KGa3 (I-4m2): calculated and measured properties

Volume: expt.: 24.30 Å³/atom (diffraction) | calculated: r2SCAN 23.81 Å³/atom; r2SCAN+rVV10 23.41 Å³/atom; PBE 25.11 Å³/atom